First-principles data

ordered InP$_{0.2}$Sb$_{0.8}$ [No. 160], biaxially strained by +3% in the (0001) plane, cell otherwise fixed by HISS → energy relative to the unstrained cell 21.54 meV/atom, mean in-plane stress, positive in tension 3.297 GPa
Cd$_2$MgSTe$_2$ [No. 119] by MGGAC → hole mass (harmonic mean over directions) 0.450 m_e
AuCl [I41/amd], +1.5% biaxial strain in the (001) plane by MACE-MPA-0 (machine-learned potential) → volume 30 Å³/atom
WPd$_4$ [No. 166] by r2SCAN (remark: without LO-TO splitting) → highest zone-center phonon 217 cm-1
hexagonal close-packed lutecium, (11-20) in-plane biaxial strain of +1% by rev-vdW-DF2 → volume 28 Å³/atom [experiment: unstrained Lu (P63/mmc): volume 29.69 Å³/atom (diffraction)]
BaHSI [P63mc] by WC → elastic constant C33 29.19 GPa, elastic constant C44 7.08 GPa, Poisson's ratio (Hill average) 0.369, longitudinal speed of sound in a polycrystal 2.666 km/s, transverse speed of sound in a polycrystal 1.216 km/s, elastic Debye temperature 128.0 K
Gd2Si2O7 [C2/m], at 20 GPa by r2SCAN → magnetic moment 1.3 μB/atom
Ba$_2$SH$_2$ [No. 164] by r2SCAN → formation energy -1.3 eV/atom